Relaxed structures from a DFT study of As on O's site in SrBi2Ta2O9 (Cmc21)

They can include metastable forms and reference structures, such as a clean host or a free molecule. Learned potentials proposed many of the starting structures, and made any amorphous part.

A periodic cell (AsBi16O71Sr8Ta16, charge +3), relaxed in HSE06 with forces of up to 0.18 eV/Å left:
112
Lattice="0 0 -11.1166 0 11.1055 -5.5583 12.5713 -2.7764 0" pbc="T T T"
O 10.522 8.357 -15.467
O 1.696 8.345 -15.427
O 6.306 8.428 -15.092
O 12.547 3.938 -14.087
O 8.638 4.485 -14.108
O 3.927 7.246 -14.137
Ta 10.489 4.135 -13.998
Ta 2.064 6.945 -14.011
Sr 12.518 6.856 -14.005
Bi 5.045 3.996 -13.48
Bi 5.067 9.517 -13.522
Bi 7.575 6.711 -13.443
O 1.695 2.729 -12.651
O 10.526 2.685 -12.704
O 2.033 5.505 -12.704
O 10.424 8.247 -12.721
O 1.683 8.291 -12.664
O 10.849 5.49 -12.645
O 6.265 2.547 -12.446
O 6.253 8.14 -12.352
O 6.312 5.388 -12.316
O 3.933 3.802 -11.493
O 8.664 0.95 -11.369
O 12.562 7.21 -11.38
Sr 12.562 -1.389 -11.285
Sr 12.547 4.107 -11.266
O 8.639 6.443 -11.254
O 3.903 9.271 -11.317
Ta 10.485 1.344 -11.212
Ta 2.123 4.156 -11.239
O 0.029 4.33 -11.222
Ta 10.488 6.901 -11.22
Ta 2.07 9.707 -11.25
Bi 5.079 1.266 -11.143
Bi 7.53 -1.28 -10.803
Bi 4.945 7.182 -10.793
Bi 7.454 4.447 -10.606
O 2.222 0.039 -9.916
O 10.456 2.801 -9.927
O 2.17 5.58 -9.915
O 10.928 5.57 -9.874
O 1.583 8.36 -9.909
O 10.477 8.351 -9.926
O 10.881 -0.026 -9.849
O 1.856 2.759 -9.839
O 6.259 0.028 -9.677
O 5.979 2.689 -9.707
O 6.211 8.461 -9.627
O 6.188 5.694 -9.457
O 12.565 3.901 -8.573
O 8.659 4.602 -8.565
O 3.826 7.501 -8.642
Ta 10.4 -1.408 -8.451
O 8.594 -1.068 -8.542
O 0.069 1.084 -8.508
Ta 1.905 1.339 -8.466
Sr 12.569 1.404 -8.467
Ta 10.478 4.178 -8.461
Ta 1.957 7.016 -8.492
Sr 12.546 6.991 -8.451
As 4.838 2.58 -8.339
Bi 7.654 1.023 -7.95
Bi 4.971 9.411 -7.998
Bi 7.671 6.782 -7.844
Bi 4.613 5.139 -7.689
O 2.223 -0.048 -7.172
O 10.504 2.722 -7.172
O 2.043 5.535 -7.173
O 10.522 8.273 -7.155
O 10.9 -0.084 -7.119
O 6.055 2.346 -7.07
O 1.795 2.712 -7.108
O 10.918 5.512 -7.092
O 1.633 8.311 -7.091
O 6.387 -0.283 -6.837
O 6.273 8.2 -6.807
O 6.476 5.407 -6.715
O 8.651 0.992 -5.902
O 12.561 1.565 -5.787
O 3.928 4.006 -5.798
O 8.678 6.606 -5.805
O 3.926 9.297 -5.808
Ta 10.494 1.362 -5.696
Sr 12.562 4.121 -5.657
Ta 2.06 4.152 -5.657
Ta 10.539 6.916 -5.666
Ta 2.098 9.688 -5.663
O 0.02 9.973 -5.688
Sr 12.548 -1.397 -5.615
Bi 7.535 -1.288 -5.16
Bi 7.622 4.341 -5.073
Bi 5.009 1.502 -5.029
Bi 5.042 7.119 -5.019
O 2.078 0.025 -4.379
O 10.468 2.779 -4.382
O 2.005 5.588 -4.365
O 10.841 0.011 -4.323
O 1.739 2.793 -4.324
O 10.851 5.545 -4.318
O 6.292 2.88 -4.107
O 6.351 0.122 -4.039
O 6.364 5.671 -3.956
O 8.631 -1.034 -2.953
O 0.012 1.169 -2.987
O 3.947 1.706 -2.999
Ta 10.474 -1.378 -2.892
Ta 2.076 1.384 -2.88
Sr 0.001 4.157 -2.876
Bi 7.655 1.167 -2.444
O 2.084 -0.055 -1.586
O 10.896 -0.046 -1.534
O 6.348 -0.115 -1.261

A periodic cell (AsBi16O71Sr8Ta16, charge +2, net moment 1 μB), relaxed in HSE06:
112
Lattice="0 0 -11.1166 0 11.1055 -5.5583 12.5713 -2.7764 0" pbc="T T T"
O 10.449 8.389 -15.481
O 1.703 8.353 -15.449
O 6.343 8.42 -15.095
O 12.56 3.954 -14.111
O 3.924 7.32 -14.109
Ta 10.48 4.165 -13.996
O 8.645 4.526 -14.031
Sr 12.54 6.868 -14.035
Ta 2.077 6.962 -14.027
Bi 7.556 6.755 -13.538
Bi 5.063 9.452 -13.475
Bi 5.06 3.991 -13.427
O 1.662 2.734 -12.665
O 10.512 2.708 -12.718
O 2.053 5.504 -12.731
O 1.673 8.301 -12.661
O 10.33 8.265 -12.723
O 10.888 5.512 -12.647
O 6.265 2.586 -12.292
O 6.353 5.431 -12.327
O 6.305 8.164 -12.32
O 8.669 0.969 -11.376
O 3.901 3.781 -11.448
O 3.927 9.327 -11.366
Sr 12.533 -1.412 -11.321
Ta 2.09 4.157 -11.27
O 0.007 4.372 -11.272
O 8.662 6.406 -11.251
O 12.532 7.211 -11.343
Ta 2.107 9.706 -11.255
Ta 10.491 1.367 -11.224
Sr 0.007 6.908 -11.238
Ta 10.538 6.938 -11.238
Bi 4.987 1.284 -11.096
Bi 7.554 -1.203 -10.785
Bi 7.664 4.566 -10.719
Bi 5.039 7.092 -10.685
O 1.943 0.032 -9.963
O 2.119 5.592 -9.95
O 10.883 0 -9.863
O 1.718 2.775 -9.863
O 10.477 2.82 -9.939
O 10.926 5.582 -9.875
O 1.684 8.368 -9.894
O 10.445 8.373 -9.95
O 6.283 0.096 -9.749
O 6.265 8.463 -9.581
O 6.297 5.644 -9.517
O 5.483 2.474 -9.267
O 8.578 -0.912 -8.55
O 8.666 4.601 -8.571
O 3.934 7.33 -8.578
O 12.485 -1.698 -8.472
Ta 1.782 1.356 -8.514
Sr 12.545 1.447 -8.473
Ta 10.495 4.203 -8.462
O 0.024 6.709 -8.53
Ta 2.078 6.952 -8.481
Ta 10.372 -1.363 -8.448
Sr 0.009 9.738 -8.449
As 4.389 1.494 -8.169
Bi 5.024 9.502 -8.005
Bi 7.571 1.195 -7.869
Bi 7.632 6.862 -7.85
Bi 5.046 4.26 -7.673
O 2.086 -0.043 -7.187
O 10.498 2.726 -7.186
O 2.121 5.496 -7.184
O 10.502 8.296 -7.171
O 10.891 -0.055 -7.106
O 1.701 2.736 -7.117
O 10.873 5.518 -7.09
O 1.708 8.295 -7.099
O 6.375 -0.159 -6.781
O 6.286 8.283 -6.787
O 6.354 5.603 -6.666
O 6.442 2.894 -6.64
O 8.657 1.029 -5.896
O 8.65 6.661 -5.851
O 12.57 1.629 -5.773
O 12.535 7.155 -5.763
O 3.934 9.446 -5.781
Ta 10.505 1.392 -5.697
O 3.947 3.91 -5.716
Ta 2.065 4.169 -5.682
Sr 12.558 4.17 -5.674
Ta 10.508 6.946 -5.671
Ta 2.091 9.692 -5.706
Sr 12.559 -1.382 -5.627
Bi 7.565 -1.222 -5.144
Bi 5.116 1.648 -5.113
Bi 7.599 4.332 -5.103
Bi 5.078 7.138 -5.112
O 2.09 0.045 -4.401
O 10.449 2.817 -4.389
O 2.05 5.604 -4.387
O 10.855 0.041 -4.335
O 1.708 2.808 -4.334
O 10.817 5.577 -4.318
O 6.362 0.14 -4.027
O 6.324 5.7 -3.975
O 6.381 2.921 -3.911
O 12.562 -1.619 -3.012
O 8.645 -1 -2.981
O 3.934 1.759 -2.974
Ta 10.487 -1.363 -2.902
Ta 2.09 1.405 -2.915
Sr 12.568 1.41 -2.892
Bi 7.615 1.222 -2.41
O 2.057 -0.046 -1.619
O 10.897 -0.027 -1.549
O 6.309 -0.105 -1.311

A periodic cell (AsBi16O71Sr8Ta16, charge +1), relaxed in HSE06:
112
Lattice="0 0 -11.1166 0 11.1055 -5.5583 12.5713 -2.7764 0" pbc="T T T"
O 10.46 8.395 -15.485
O 1.702 8.371 -15.442
O 6.401 8.339 -15.125
O 12.555 3.966 -14.103
O 3.925 7.262 -14.145
Ta 10.467 4.179 -13.999
O 8.637 4.525 -14.025
Sr 12.549 6.902 -14.034
Ta 2.085 6.976 -14.034
Bi 7.534 6.77 -13.582
Bi 5.107 9.551 -13.501
Bi 5.057 3.955 -13.412
O 10.503 2.72 -12.713
O 1.667 2.753 -12.659
O 2.047 5.523 -12.724
O 1.692 8.327 -12.665
O 10.342 8.282 -12.718
O 10.887 5.529 -12.647
O 6.263 2.57 -12.276
O 6.339 5.433 -12.344
O 6.341 8.157 -12.308
O 8.678 0.963 -11.375
O 3.903 3.816 -11.416
O 3.945 9.408 -11.394
Sr 12.54 -1.407 -11.302
Ta 2.092 4.186 -11.269
O 0.005 4.401 -11.273
O 8.666 6.415 -11.251
O 12.527 7.218 -11.338
Ta 2.122 9.732 -11.264
Ta 10.494 1.377 -11.227
Sr 0.013 6.935 -11.241
Ta 10.534 6.951 -11.241
Bi 5.04 1.215 -11.022
Bi 7.6 -1.3 -10.818
Bi 7.667 4.575 -10.762
Bi 5.076 7.089 -10.741
O 1.925 0.06 -9.958
O 10.902 0.017 -9.863
O 1.707 2.805 -9.856
O 10.476 2.832 -9.935
O 2.11 5.613 -9.944
O 10.919 5.593 -9.873
O 1.703 8.388 -9.899
O 10.44 8.387 -9.944
O 6.33 -0.03 -9.748
O 6.312 5.668 -9.581
O 6.262 8.465 -9.59
O 5.616 2.385 -9.22
O 8.602 -0.94 -8.592
O 8.655 4.595 -8.57
O 3.939 7.353 -8.569
O 12.498 -1.68 -8.473
Ta 1.82 1.421 -8.5
Sr 12.531 1.478 -8.469
Ta 10.491 4.214 -8.463
O 0.022 6.74 -8.529
Ta 2.094 6.976 -8.474
Ta 10.402 -1.351 -8.45
Sr 0.013 9.741 -8.448
As 4.374 1.375 -8.131
Bi 5.023 9.479 -8.013
Bi 7.525 1.182 -7.925
Bi 7.585 6.789 -7.858
Bi 4.961 4.1 -7.707
O 2.073 0.002 -7.168
O 10.5 2.745 -7.184
O 2.112 5.515 -7.182
O 10.504 8.307 -7.165
O 10.883 -0.033 -7.102
O 1.616 2.781 -7.102
O 10.863 5.531 -7.09
O 1.717 8.318 -7.095
O 6.455 -0.235 -6.777
O 6.275 8.265 -6.792
O 6.318 5.535 -6.679
O 6.416 2.839 -6.614
O 8.646 1.052 -5.89
O 12.55 1.666 -5.751
O 8.641 6.659 -5.846
O 12.531 7.158 -5.768
O 3.933 9.494 -5.763
Ta 10.479 1.406 -5.692
O 3.913 3.891 -5.723
Ta 2.032 4.181 -5.681
Sr 12.558 4.191 -5.67
Ta 10.498 6.951 -5.672
Ta 2.089 9.723 -5.689
Sr 12.55 -1.376 -5.636
Bi 7.592 -1.258 -5.148
Bi 5.102 1.597 -5.096
Bi 7.554 4.285 -5.135
Bi 5.076 7.083 -5.114
O 2.084 0.059 -4.393
O 10.433 2.833 -4.384
O 2.029 5.617 -4.386
O 10.849 0.053 -4.33
O 1.687 2.822 -4.325
O 10.819 5.59 -4.313
O 6.376 0.116 -4.035
O 6.299 5.654 -3.98
O 6.363 2.895 -3.913
O 12.562 -1.612 -3.007
O 3.929 1.752 -2.983
Ta 10.489 -1.355 -2.896
O 8.65 -0.985 -2.936
Ta 2.081 1.419 -2.911
Sr 12.561 1.435 -2.893
Bi 7.611 1.204 -2.402
O 2.043 -0.027 -1.612
O 10.915 -0.016 -1.544
O 6.325 -0.128 -1.298

A periodic cell (AsBi16O71Sr8Ta16, net moment 1 μB), relaxed in HSE06 with forces of up to 0.15 eV/Å left:
112
Lattice="0 0 -11.1166 0 11.1055 -5.5583 12.5713 -2.7764 0" pbc="T T T"
O 10.421 8.386 -15.495
O 1.697 8.358 -15.436
O 6.36 8.39 -15.168
O 12.562 3.942 -14.122
O 3.916 7.255 -14.129
Ta 10.458 4.174 -14.002
O 8.64 4.536 -14.003
Sr 12.53 6.889 -14.013
Ta 2.077 6.956 -14.031
Bi 5.085 4.06 -13.519
Bi 7.571 6.732 -13.475
Bi 5.054 9.515 -13.451
O 1.693 2.733 -12.654
O 10.534 2.715 -12.719
O 2.051 5.487 -12.73
O 10.463 8.281 -12.726
O 10.888 5.515 -12.639
O 1.667 8.276 -12.65
O 6.317 2.665 -12.393
O 6.299 5.425 -12.327
O 6.318 8.154 -12.283
O 3.893 9.451 -11.461
O 8.667 1.032 -11.415
O 3.925 3.813 -11.374
O 8.638 6.575 -11.377
Sr 12.538 -1.406 -11.297
Ta 2.106 4.171 -11.259
O 0.008 4.381 -11.259
Ta 2.049 9.714 -11.258
Ta 10.492 1.378 -11.231
Sr 12.556 4.149 -11.221
Ta 10.476 6.933 -11.231
O 12.516 7.141 -11.237
Bi 5.187 1.562 -10.895
Bi 7.551 -1.27 -10.77
Bi 7.595 4.369 -10.669
Bi 5.09 7.079 -10.705
O 2.015 0.045 -9.95
O 10.847 0.019 -9.866
O 1.72 2.785 -9.86
O 10.463 2.82 -9.931
O 2.105 5.598 -9.938
O 10.82 5.577 -9.862
O 1.701 8.354 -9.884
O 10.433 8.392 -9.938
O 6.381 0.112 -9.69
O 6.309 2.93 -9.627
O 6.373 5.745 -9.588
O 6.228 8.503 -9.575
O 12.476 -1.668 -8.604
O 8.58 -1.007 -8.558
Ta 10.391 -1.363 -8.451
Ta 1.801 1.382 -8.5
Sr 12.525 1.464 -8.466
O 12.555 3.952 -8.544
O 8.624 4.551 -8.529
Sr 12.56 6.94 -8.456
Ta 2.094 6.965 -8.466
O 3.922 7.343 -8.529
Ta 10.469 4.191 -8.444
As 4.316 1.315 -8.06
Bi 5.016 9.55 -7.961
Bi 7.482 1.194 -7.921
Bi 5.041 3.967 -7.879
Bi 7.58 6.808 -7.879
O 1.81 -0.069 -7.152
O 10.474 2.715 -7.172
O 2.057 5.494 -7.183
O 10.506 8.284 -7.171
O 10.885 -0.051 -7.102
O 1.606 2.73 -7.112
O 10.863 5.512 -7.08
O 1.672 8.297 -7.089
O 6.416 -0.25 -6.751
O 6.281 8.284 -6.806
O 6.336 5.554 -6.687
O 6.464 2.855 -6.643
O 8.65 0.992 -5.816
O 12.548 1.635 -5.752
O 3.895 3.808 -5.816
O 8.645 6.646 -5.831
O 3.918 9.396 -5.796
Ta 10.471 1.381 -5.68
Ta 2.05 4.157 -5.693
Sr 12.554 4.16 -5.665
Ta 10.49 6.945 -5.665
O 12.541 7.175 -5.741
Ta 2.091 9.703 -5.693
Sr 12.533 -1.422 -5.63
Bi 7.568 -1.256 -5.165
Bi 7.534 4.335 -5.209
Bi 5.076 1.593 -5.06
Bi 5.082 7.096 -5.145
O 2.071 0.039 -4.389
O 10.435 2.819 -4.38
O 2.064 5.584 -4.39
O 10.868 0.033 -4.312
O 1.675 2.799 -4.329
O 10.828 5.58 -4.31
O 6.349 0.124 -4.019
O 6.316 2.93 -3.965
O 6.26 5.624 -3.962
O 3.927 1.722 -3.069
O 12.569 -1.631 -2.988
Ta 10.479 -1.366 -2.894
O 8.647 -0.981 -2.915
Ta 2.073 1.401 -2.914
Sr 12.569 1.419 -2.895
Bi 7.626 1.188 -2.415
O 2.065 -0.049 -1.616
O 10.913 -0.03 -1.534
O 6.301 -0.064 -1.263

A periodic cell (AsBi16O71Sr8Ta16, charge -1), relaxed in HSE06 with forces of up to 0.18 eV/Å left:
112
Lattice="0 0 -11.1166 0 11.1055 -5.5583 12.5713 -2.7764 0" pbc="T T T"
O 10.425 8.385 -15.493
O 1.686 8.359 -15.43
O 6.363 8.387 -15.188
O 12.559 3.931 -14.116
O 3.908 7.282 -14.128
Ta 10.46 4.178 -14.001
O 8.644 4.546 -14.005
Sr 12.531 6.904 -14.014
Ta 2.08 6.956 -14.024
Bi 5.097 4 -13.513
Bi 7.547 6.753 -13.499
Bi 5.051 9.537 -13.479
O 10.518 2.716 -12.719
O 2.063 5.485 -12.726
O 10.497 8.28 -12.723
O 1.683 2.732 -12.642
O 10.895 5.515 -12.634
O 1.656 8.271 -12.641
O 6.385 2.725 -12.386
O 6.287 5.449 -12.321
O 6.3 8.163 -12.316
O 3.887 9.465 -11.49
O 8.668 1.021 -11.416
O 8.639 6.603 -11.399
Sr 12.542 -1.411 -11.275
O 12.567 1.618 -11.268
O 3.917 3.797 -11.324
Ta 2.047 9.717 -11.257
Ta 10.492 1.379 -11.231
Ta 2.1 4.166 -11.248
Sr 12.557 4.157 -11.208
Ta 10.47 6.932 -11.23
O 12.522 7.128 -11.208
Bi 7.573 -1.28 -10.827
Bi 5.075 1.542 -10.717
Bi 7.56 4.339 -10.745
Bi 5.101 7.082 -10.724
O 1.997 0.048 -9.952
O 10.846 0.027 -9.861
O 10.453 2.821 -9.928
O 2.083 5.6 -9.938
O 10.804 5.576 -9.858
O 1.72 8.36 -9.875
O 10.448 8.391 -9.941
O 1.694 2.798 -9.849
O 6.418 0.069 -9.714
O 6.332 2.954 -9.629
O 6.38 5.746 -9.613
O 6.236 8.506 -9.587
O 12.482 -1.655 -8.61
O 8.598 -1.004 -8.531
Ta 1.832 1.391 -8.471
Sr 12.526 1.466 -8.46
O 12.552 3.959 -8.543
O 8.621 4.554 -8.496
Ta 2.103 6.963 -8.461
O 3.927 7.304 -8.536
Ta 10.407 -1.36 -8.445
Ta 10.453 4.19 -8.442
Sr 12.562 6.932 -8.45
As 4.305 1.344 -8.112
Bi 7.456 1.178 -7.969
Bi 5.064 9.571 -7.982
Bi 5.023 3.952 -7.893
Bi 7.58 6.765 -7.903
O 1.771 -0.079 -7.154
O 10.476 2.71 -7.169
O 2.052 5.49 -7.179
O 10.508 8.281 -7.168
O 10.897 -0.048 -7.089
O 1.573 2.742 -7.096
O 10.865 5.51 -7.075
O 1.687 8.293 -7.082
O 6.396 -0.228 -6.755
O 6.275 8.253 -6.815
O 6.337 5.538 -6.691
O 6.446 2.838 -6.637
O 8.653 0.98 -5.802
O 3.887 3.805 -5.809
O 8.649 6.639 -5.828
O 3.924 9.405 -5.762
Ta 10.47 1.383 -5.675
O 12.545 1.656 -5.73
Ta 2.045 4.157 -5.685
Sr 12.557 4.169 -5.664
Ta 10.488 6.945 -5.666
O 12.541 7.169 -5.746
Ta 2.098 9.706 -5.683
Sr 12.534 -1.43 -5.621
Bi 7.581 -1.218 -5.157
Bi 7.525 4.327 -5.207
Bi 5.086 7.099 -5.168
Bi 5.067 1.595 -5.13
O 2.092 0.049 -4.393
O 10.425 2.825 -4.377
O 2.067 5.591 -4.386
O 10.883 0.038 -4.306
O 1.671 2.804 -4.318
O 10.835 5.582 -4.306
O 6.342 0.127 -4.028
O 6.311 2.926 -3.978
O 6.26 5.626 -3.968
O 8.664 -1.008 -2.961
O 0.005 1.134 -2.988
O 3.922 1.749 -3.034
Ta 10.489 -1.368 -2.894
Ta 2.086 1.401 -2.906
Sr 0 4.194 -2.888
Bi 7.595 1.235 -2.395
O 2.069 -0.055 -1.615
O 10.915 -0.034 -1.529
O 6.381 -0.156 -1.315

A periodic cell (AsBi16O71Sr8Ta16, charge +4, net moment 1 μB), relaxed in HSE06:
112
Lattice="0 0 -11.1166 0 11.1055 -5.5583 12.5713 -2.7764 0" pbc="T T T"
O 1.712 8.34 -15.404
O 10.468 8.339 -15.448
O 6.346 8.381 -15.101
O 8.629 4.476 -14.243
O 12.516 3.96 -14.076
O 3.947 7.144 -14.143
Ta 10.501 4.138 -13.99
Sr 12.532 6.834 -13.98
Ta 2.104 6.945 -14.022
Bi 5.085 4.216 -13.653
Bi 5.171 9.691 -13.677
Bi 7.565 6.866 -13.584
O 10.498 2.688 -12.69
O 1.988 5.502 -12.694
O 10.476 8.232 -12.693
O 1.632 2.695 -12.628
O 10.803 5.482 -12.627
O 1.72 8.277 -12.629
O 6.214 2.703 -12.498
O 6.345 5.508 -12.411
O 6.33 8.242 -12.386
O 3.883 3.752 -11.62
Bi 4.705 1.68 -11.46
Sr 12.529 -1.408 -11.267
O 8.63 0.999 -11.348
O 12.555 7.124 -11.28
O 3.953 9.342 -11.261
Ta 10.46 1.352 -11.201
Ta 2.045 4.17 -11.25
O 0.03 4.318 -11.193
O 8.639 6.428 -11.214
Sr -0.001 6.906 -11.235
Ta 10.518 6.908 -11.189
Ta 2.123 9.692 -11.233
Bi 5.001 7.338 -10.927
Bi 7.502 -1.145 -10.825
Bi 7.59 4.589 -10.742
O 2.223 0.026 -9.875
O 10.488 2.8 -9.914
O 2.174 5.534 -9.907
O 10.932 5.544 -9.85
O 10.435 8.344 -9.902
O 10.835 -0.03 -9.837
O 1.895 2.729 -9.837
O 1.775 8.309 -9.846
O 5.481 2.665 -9.673
O 6.218 5.692 -9.581
O 6.212 8.49 -9.602
O 6.297 -0.03 -9.491
O 8.65 4.619 -8.584
O 0.03 1.085 -8.539
O 0.045 6.665 -8.515
Ta 10.404 -1.407 -8.42
O 8.599 -1.046 -8.4
Ta 1.856 1.347 -8.438
Sr 12.552 1.405 -8.428
Ta 10.455 4.179 -8.441
Ta 2.003 6.955 -8.428
O 3.985 7.033 -8.373
Sr 0.011 9.717 -8.431
As 4.736 1.933 -8.276
Bi 4.756 4.993 -8.127
Bi 5.077 9.55 -7.967
Bi 7.727 1.028 -7.901
Bi 7.682 6.883 -7.822
O 10.457 2.701 -7.17
O 2.071 5.446 -7.151
O 2.138 -0.058 -7.135
O 10.918 -0.097 -7.098
O 5.948 2.434 -7.135
O 1.72 2.689 -7.063
O 10.919 5.494 -7.078
O 1.723 8.283 -7.063
O 10.489 8.265 -7.136
O 6.375 -0.188 -6.773
O 6.261 5.629 -6.812
O 6.363 8.348 -6.758
O 8.654 0.953 -5.861
O 8.659 6.553 -5.839
Ta 10.533 1.364 -5.667
O 12.522 1.573 -5.75
Ta 10.548 6.916 -5.651
O 3.959 9.318 -5.738
O 0.01 9.949 -5.684
Sr 12.539 -1.424 -5.59
O 3.935 3.894 -5.643
Ta 2.124 4.134 -5.648
Sr 0.006 6.896 -5.636
Ta 2.135 9.701 -5.642
Bi 7.549 -1.191 -5.152
Bi 7.643 4.378 -5.102
Bi 5.034 7.169 -5.146
Bi 4.94 1.582 -4.96
O 2.072 0.007 -4.352
O 10.462 2.768 -4.364
O 10.838 -0.013 -4.298
O 1.694 2.762 -4.298
O 10.842 5.547 -4.313
O 1.975 5.57 -4.345
O 6.298 2.924 -4.09
O 6.296 0.139 -3.961
O 6.37 5.699 -4.016
O 12.563 -1.66 -2.96
Ta 10.446 -1.371 -2.866
O 8.613 -0.998 -2.905
Ta 2.011 1.384 -2.882
Sr 12.563 1.4 -2.899
O 3.924 1.717 -2.928
Bi 7.602 1.235 -2.415
O 2.092 -0.062 -1.554
O 10.891 -0.043 -1.51
O 6.28 -0.041 -1.259

A periodic cell (AsBi16O71Sr8Ta16, charge +7), relaxed in DD-RSH-CAM with forces of up to 0.26 eV/Å left:
112
Lattice="0 0 -11.1166 0 11.1055 -5.5583 12.5713 -2.7764 0" pbc="T T T"
O 10.494 8.361 -15.481
O 1.74 8.319 -15.429
O 6.169 8.618 -15.088
O 8.675 4.505 -14.171
O 0.023 6.721 -14.077
Ta 10.533 4.182 -13.971
Ta 2.041 6.907 -13.993
O 3.935 7.298 -14.042
Sr 0.035 9.669 -13.995
Bi 5.115 4.282 -13.463
Bi 7.569 6.923 -13.407
Bi 4.738 9.257 -13.412
O 10.541 2.699 -12.734
O 2.057 5.478 -12.7
O 10.448 8.256 -12.71
O 1.68 2.695 -12.642
O 10.882 5.498 -12.632
O 1.715 8.279 -12.648
O 6.147 2.662 -12.39
O 6.418 5.503 -12.329
O 6.207 8.227 -12.331
Bi 4.548 1.505 -11.653
O 3.898 3.695 -11.452
O 8.667 1.034 -11.427
O 0.015 4.338 -11.297
O 12.561 7.152 -11.309
O 3.9 9.268 -11.303
Sr 12.563 -1.422 -11.215
Ta 10.524 1.365 -11.235
Ta 2.058 4.14 -11.21
O 8.683 6.453 -11.243
Sr 0.029 6.894 -11.224
Ta 10.575 6.94 -11.213
Ta 2.068 9.678 -11.207
Bi 7.339 -1.095 -10.71
Bi 7.751 4.608 -10.64
Bi 5.053 7.146 -10.625
O 2.014 -0.002 -9.9
O 10.855 0.015 -9.863
O 1.73 2.752 -9.861
O 10.464 2.783 -9.935
O 2.109 5.547 -9.914
O 10.952 5.556 -9.873
O 1.69 8.318 -9.857
O 10.515 8.355 -9.935
O 6.102 0.688 -9.792
O 6.303 5.631 -9.515
O 6.301 8.445 -9.511
O 3.922 1.65 -8.569
O 8.731 4.665 -8.617
Ta 10.486 -1.426 -8.463
O 8.669 -0.888 -8.505
O 0.001 1.146 -8.472
Ta 10.567 4.222 -8.47
O 0.005 6.676 -8.512
O 3.955 7.216 -8.491
Ta 1.942 1.353 -8.434
As 5.543 1.351 -8.356
Sr 0.027 4.168 -8.444
Ta 2.061 6.953 -8.439
Sr 0.022 9.701 -8.413
O 6.239 2.852 -8.078
Bi 8.662 1.259 -7.912
Bi 4.854 4.594 -7.939
Bi 4.995 9.433 -7.892
Bi 7.666 6.803 -7.769
O 10.385 2.615 -7.26
O 2.048 5.493 -7.153
O 10.489 8.238 -7.167
O 2.068 -0.072 -7.135
O 10.827 -0.012 -7.143
O 5.96 0.355 -7.096
O 1.729 2.72 -7.085
O 10.909 5.456 -7.053
O 1.708 8.284 -7.091
O 6.252 5.567 -6.75
O 6.354 8.325 -6.669
O 8.723 1.029 -5.864
O 3.987 3.945 -5.926
O -0.001 4.351 -5.763
O 8.681 6.515 -5.801
O 3.918 9.392 -5.829
Sr 0.021 1.369 -5.668
Ta 2.16 4.146 -5.69
O 12.553 7.128 -5.74
Ta 10.645 1.369 -5.555
Sr 0.064 6.921 -5.641
Ta 10.556 6.892 -5.638
Ta 2.075 9.679 -5.649
Bi 5.07 7.188 -5.115
Bi 7.643 4.452 -4.962
Bi 7.568 -1.189 -4.928
Bi 4.926 1.574 -4.752
O 2.082 0 -4.35
O 10.552 2.832 -4.387
O 2.078 5.553 -4.354
O 10.892 0.001 -4.292
O 1.839 2.762 -4.325
O 10.891 5.569 -4.291
O 6.288 0.169 -3.981
O 6.198 3.049 -3.981
O 6.399 5.839 -3.931
O 8.639 -1.064 -3.067
O 0 1.145 -3.001
Ta 10.492 -1.419 -2.853
Ta 1.951 1.363 -2.885
O 3.953 1.578 -2.776
Sr 0.048 4.171 -2.841
Bi 7.597 1.323 -2.217
O 2.021 -0.045 -1.562
O 10.88 -0.08 -1.54
O 6.213 -0.039 -1.247
